Simulation summary

We ran r2SCAN on ZnIn<sub>2</sub>GeO<sub>6</sub> (No. 187) and found that its mean atomic volume is 12.0 Å³/atom.
When CsCl-type TiRu is calculated with PBEsol, the mean atomic volume is 14.1 Å³/atom. Measurements on it find a volume of 14.47 Å³/atom (diffraction).